First-principles data

compound; space group; method; remark; volume per atom [Å3/atom]; observed
rock-salt PbTe; -; SevenNet-l3i5 (machine-learned potential); -; 35.4; volume = 33.60 Å³/atom (diffraction)
CO2; P3121; PBEsol; -; 7.1; CO2 (Pa-3): volume = 14.82 Å³/atom (150 K, diffraction)
FeCoTi2; Fm-3m, cubic; PBEsol; -; 12.5; -
GeSiO4; C2; r2SCAN; -; 15.5; -
LaNiBN; P4/nmm, tetragonal; PBE; -; 13.2; volume = 13.29 Å³/atom (diffraction)
GeSb2Se4; R3m, rhombohedral; rev-vdW-DF2; -; 25.9; -
Ag; Cmcm, orthorhombic; PET-MAD-S 1.6 (machine-learned potential); -; 17.5; Ag (Fm-3m): volume = 16.87 Å³/atom (diffraction)
YScGeSiO7; P1, triclinic; r2SCAN; -; 12.6; -
La4HfZr2O12; R-3, rhombohedral; PBEsol; -; 13.5; -
ordered In0.8Ga0.2P0.6As0.4; R3m, rhombohedral; MACE-MPA-0 (machine-learned potential); -; 26.8; -
CoSnO3; R3c, rhombohedral; PBE; not the ground state; 11.6; -
Pd6Bi3SbSe4; Cm, monoclinic; RPBE; -; 23.1; -
ordered Ga0.5AlIn0.5O3; Cm, monoclinic; PBE; -; 10.9; -
rock-salt MgSe; Fm-3m, cubic; WC; -; 20.8; -
TiNbGe2; Cmmm, orthorhombic; PET-OMAD-S (machine-learned potential); -; 16.1; -
Si2CGe; R3m; MACE-MPA-0 (machine-learned potential); -; 14.8; -
monoclinic InGaO3; C2/m, monoclinic; MACE-MPA-0 (machine-learned potential); -; 12.9; InGaO3 (P63/mmc): volume = 11.42 Å³/atom (diffraction)
Co2HfSi2; I4/mmm; PBE; -; 13.4; -
ordered Na0.5Li0.5NbO3; R3, rhombohedral; SevenNet-0 (machine-learned potential); -; 12.6; -
HfSiO4; F-43m, cubic; PBEsol; -; 23.1; HfSiO4 (I41/amd): volume = 10.73 Å³/atom (diffraction)
ThGeO4; I41/amd, tetragonal; MACE-MPA-0 (machine-learned potential); -; 14.6; volume = 14.24 Å³/atom (diffraction)
tetrataenite (FeNi); -; PET-OMat-S (machine-learned potential); -; 11.2; volume = 11.49 Å³/atom (diffraction)
MoPI; P63mc, hexagonal; PBE+D3(BJ); -; 19.9; -
Ba2TiZrO6; P4/mmm; MACE-MPA-0 (machine-learned potential); -; 14.2; -